Simulation summary

With MACE-MPA-0 (machine-learned potential), we obtain for TaNbC2 in P-3m1 a shear modulus (Hill average) of 196.0 GPa, a Young's modulus (Hill average) of 497.2 GPa, a highest zone-centre vibration of the computed cell of 676.7 cm⁻¹, an energy relative to the P3m1 order of 0.484 meV/atom, a Poisson's ratio (Hill average) of 0.268 and a longitudinal speed of sound in a polycrystal of 7.521 km/s.
Calculations on Sr4RhTaO8 in C2/m with SevenNet-0 (machine-learned potential) yield a shear modulus (Hill average) of 55.50 GPa and a Young's modulus (Hill average) of 143.3 GPa.
Calculations on Mg2AsBr in R3m with DFT (LDA) (remark: doubtful) yield a shear modulus (Hill average) of 8.93 GPa, a Young's modulus (Hill average) of 24.37 GPa, an elastic constant C11 of 58.90 GPa, an elastic constant C12 of 40.53 GPa, an elastic constant C13 of 13.87 GPa and an elastic constant C33 of 35.66 GPa.
With PET-MAD-S 1.6 (machine-learned potential), we obtain for TiHfCN in Cm a shear modulus (Hill average) of 168.4 GPa, a Young's modulus (Hill average) of 405.7 GPa, a Poisson's ratio (Hill average) of 0.205, a longitudinal speed of sound in a polycrystal of 6.906 km/s, a transverse speed of sound in a polycrystal of 4.208 km/s and an elastic Debye temperature of 621.9 K. In experiments on TiHfCN (alloy, Fm-3m), the Poisson's ratio is 0.21 (sound velocity).
With PET-OMAD-S (machine-learned potential), we obtain for VWMo2Si8 in I-4m2 a shear modulus (Hill average) of 156.3 GPa, a Young's modulus (Hill average) of 371.3 GPa, an elastic constant C11 of 414.5 GPa, an elastic constant C12 of 60.30 GPa, an elastic constant C13 of 94.36 GPa and an elastic constant C33 of 461.3 GPa.
Calculations on In2AlAs3 in I-4m2 with MACE-MPA-0 (machine-learned potential) yield a shear modulus (Hill average) of 23.97 GPa, a Young's modulus (Hill average) of 63.28 GPa, an elastic constant C11 of 101.0 GPa, an elastic constant C12 of 26.55 GPa, an elastic constant C13 of 50.31 GPa and an elastic constant C33 of 72.02 GPa.
With rigid-ion Morse (force field), we obtain for CaBaSn2O6 in P4/mmm a shear modulus (Hill average) of 89.58 GPa, a Young's modulus (Hill average) of 225.5 GPa, an elastic constant C11 of 283.1 GPa, an elastic constant C12 of 96.58 GPa, an elastic constant C13 of 89.29 GPa and an elastic constant C33 of 286.3 GPa.
Calculations on MnRu3 in P4/mmm with PET-OMat-S (machine-learned potential) yield a shear modulus (Hill average) of 136.0 GPa, a Young's modulus (Hill average) of 297.4 GPa, an elastic constant C11 of 346.3 GPa, an elastic constant C12 of -32.18 GPa, an elastic constant C13 of 59.67 GPa and an elastic constant C33 of 230.3 GPa.
With SevenNet-l3i5 (machine-learned potential), we obtain for TaMoC2 in P-3m1 a shear modulus (Hill average) of 122.7 GPa, a Young's modulus (Hill average) of 318.5 GPa, an elastic constant C11 of 383.4 GPa, an elastic constant C12 of 162.0 GPa, an elastic constant C13 of 186.9 GPa and an elastic constant C33 of 571.8 GPa.
With GFN1-xTB (tight binding), we obtain for wurtzite AlAs in P6_3mc a shear modulus (Hill average) of 27.43 GPa, a Young's modulus (Hill average) of 72.44 GPa, an elastic constant C11 of 106.2 GPa, an elastic constant C12 of 54.31 GPa, an elastic constant C13 of 37.63 GPa and an elastic constant C33 of 134.2 GPa. Experimentally, AlAs (F-43m) has a shear modulus of 44 GPa and a Young's modulus of 116 GPa.
With PET-OMat-S (machine-learned potential), we obtain for MnZnPd2 in Pmmm a shear modulus (Hill average) of 44.98 GPa, a Young's modulus (Hill average) of 121.3 GPa, a Poisson's ratio (Hill average) of 0.348, a longitudinal speed of sound in a polycrystal of 4.541 km/s, a transverse speed of sound in a polycrystal of 2.192 km/s and an elastic Debye temperature of 298.9 K.
With DFT-PBEsol, we obtain for C15 HfZn2 a shear modulus (Hill average) of 63.15 GPa, a Young's modulus (Hill average) of 162.1 GPa, an elastic constant C11 of 207.0 GPa, an elastic constant C12 of 83.95 GPa, an elastic constant C44 of 64.25 GPa and a Poisson's ratio (Hill average) of 0.284.
With MACE-MPA-0 (machine-learned potential), we obtain for R8 Si in R-3 (remark: doubtful: this method may have relaxed the cell to another structure than the given one) a shear modulus (Hill average) of 49.91 GPa, a Young's modulus (Hill average) of 119.8 GPa, an energy relative to the lonsdaleite structure of 142.5 meV/atom, a Poisson's ratio (Hill average) of 0.201, a Vickers hardness (empirical estimate) of 7.537 GPa and a longitudinal speed of sound in a polycrystal of 7.254 km/s. Experimentally, Si (Fd-3m) has a shear modulus of 63.7 GPa (300 K, sqrt(C44(C11-C12)/2) from single-crystal constants), a Poisson's ratio of 0.22 (polycrystal, polysilicon) and a longitudinal speed of sound of 9 km/s (anisotropic). Experimentally, Si (diamond, Fd-3m) has a Knoop hardness of 1150 kgf/mm², or 11.28 GPa (300 K). Experimentally, Si (phase not stated) has a Young's modulus of 164 GPa (polycrystal, indentation modulus, as-grown fluidized-bed granules, nanoindentation).
Calculations on InGa2N3 in Imm2 with DFT-PBE yield a shear modulus (Hill average) of 81.37 GPa, a Young's modulus (Hill average) of 207.0 GPa, a Poisson's ratio (Hill average) of 0.272, a Vickers hardness (empirical estimate) of 12.29 GPa and a longitudinal speed of sound in a polycrystal of 6.436 km/s.
With DFT-PBE, we obtain for HgTe in F-43m a shear modulus (Hill average) of 12.42 GPa, a Young's modulus (Hill average) of 33.27 GPa, an elastic constant C11 of 43.65 GPa, an elastic constant C12 of 29.78 GPa, an elastic constant C44 of 18.36 GPa and a Poisson's ratio (Hill average) of 0.339. As measured, it has a shear modulus of 14.6 GPa (290 K, Hill average from single-crystal stiffnesses), a Young's modulus of 39.4 GPa (290 K, Hill average from single-crystal stiffnesses), a C11 of 54.8 GPa (zincblende, 290 K), a C12 of 36.6 GPa (cubic), a C44 of 20.4 GPa (single crystal, 290 K) and a Poisson's ratio of 0.35 (290 K, Hill average from single-crystal stiffnesses).
Calculations on anatase HfO2 in I41/amd with DFT-PBE yield a shear modulus (Hill average) of 50.18 GPa, a Young's modulus (Hill average) of 138.1 GPa, an energy relative to the P21/c structure of -6.51 meV/atom, a Poisson's ratio (Hill average) of 0.376 and a longitudinal speed of sound in a polycrystal of 5.530 km/s. Experimentally, HfO2 (P21/c) has a shear modulus of 109.2 GPa (powder, sonic resonance at room temperature). Experimentally, HfO2 (monoclinic, P21/c) has a Young's modulus of 240 GPa (298 K). Experimentally, HfO2 (phase not stated) has a Poisson's ratio of 0.2.
Calculations on NbRu2 in Fd-3m with PET-MAD-S 1.6 (machine-learned potential) yield a shear modulus (Hill average) of 81.28 GPa, a Young's modulus (Hill average) of 219.9 GPa, an elastic constant C11 of 344.6 GPa, an elastic constant C12 of 201.8 GPa and an elastic constant C44 of 88.64 GPa.
With PET-OMAD-S (machine-learned potential), we obtain for Nb4VC5 in R-3m a shear modulus (Hill average) of 150.2 GPa, a Young's modulus (Hill average) of 381.0 GPa, an elastic constant C11 of 464.1 GPa, an elastic constant C12 of 163.9 GPa, an elastic constant C13 of 197.5 GPa and an elastic constant C33 of 424.5 GPa.
Calculations on cadmoselite (CdSe) with PET-OMAD-S (machine-learned potential) yield a shear modulus (Hill average) of 14.21 GPa, a Young's modulus (Hill average) of 39.02 GPa, an elastic constant C11 of 70.71 GPa, an elastic constant C12 of 44.68 GPa, an elastic constant C13 of 37.22 GPa and an elastic constant C33 of 82.03 GPa. In the lab, it shows a shear modulus of 15 GPa (polycrystal, 298 K), a Young's modulus of 42.17 GPa (polycrystal, 295 K, from pulse-echo speeds of sound), a C11 of 74.6 GPa, a C12 of 46.09 GPa (single crystal, 300 K), a C13 of 39.3 GPa (hexagonal, single crystal, constant electric field) and a C33 of 84.5 GPa (wurtzite).
With PET-OMat-S (machine-learned potential), we obtain for InAl2N2As in P3m1 a shear modulus (Hill average) of 24.29 GPa, a Young's modulus (Hill average) of 67.13 GPa, an elastic constant C11 of 206.3 GPa, an elastic constant C12 of 89.76 GPa, an elastic constant C13 of 15.31 GPa and an elastic constant C33 of 206.4 GPa.
With PET-OMat-S (machine-learned potential), we obtain for Ag3Cu3Al2 in Pmm2 a shear modulus (Hill average) of 24.96 GPa, a Young's modulus (Hill average) of 69.62 GPa, a Poisson's ratio (Hill average) of 0.395, a longitudinal speed of sound in a polycrystal of 4.251 km/s, a transverse speed of sound in a polycrystal of 1.772 km/s and an elastic Debye temperature of 242.8 K.
Calculations on C15 MgZn2 with PET-OMAD-S (machine-learned potential) yield a shear modulus (Hill average) of 34.85 GPa, a Young's modulus (Hill average) of 89.17 GPa, an elastic constant C11 of 101.3 GPa, an elastic constant C12 of 50.27 GPa, an elastic constant C44 of 42.93 GPa and a Poisson's ratio (Hill average) of 0.279. Experiment gives MgZn2 (P63/mmc) a shear modulus of 32.6 GPa (single crystal, Hill average of measured single-crystal elastic constants) and a Poisson's ratio of 0.27 (single crystal, from measured single-crystal elastic constants). Experiment gives MgZn2 (hexagonal Laves, P63/mmc) a Young's modulus of 68.65 GPa (polycrystal).
With EAM (force field), we obtain for FeNi5 in P-3m1 a shear modulus (Hill average) of 89.76 GPa, a Young's modulus (Hill average) of 234.2 GPa, an elastic constant C11 of 317.5 GPa, an elastic constant C12 of 130.0 GPa, an elastic constant C13 of 116.7 GPa and an elastic constant C33 of 454.3 GPa.
Calculations on Au in Fm-3m with PET-OMat-S (machine-learned potential) yield a shear modulus (Hill average) of 2.34 GPa, a Young's modulus (Hill average) of 6.97 GPa, an elastic constant C11 of 132.3 GPa, an elastic constant C12 of 131.1 GPa, an elastic constant C44 of 5.14 GPa and a Poisson's ratio (Hill average) of 0.491. As measured, it has a shear modulus of 28 GPa (hard), a Young's modulus of 80 GPa, a C11 of 186 GPa (fcc), a C12 of 162 GPa (cubic, 298 K), a C44 of 42 GPa (cubic, single crystal, 296.5 K) and a Poisson's ratio of 0.44 (annealed).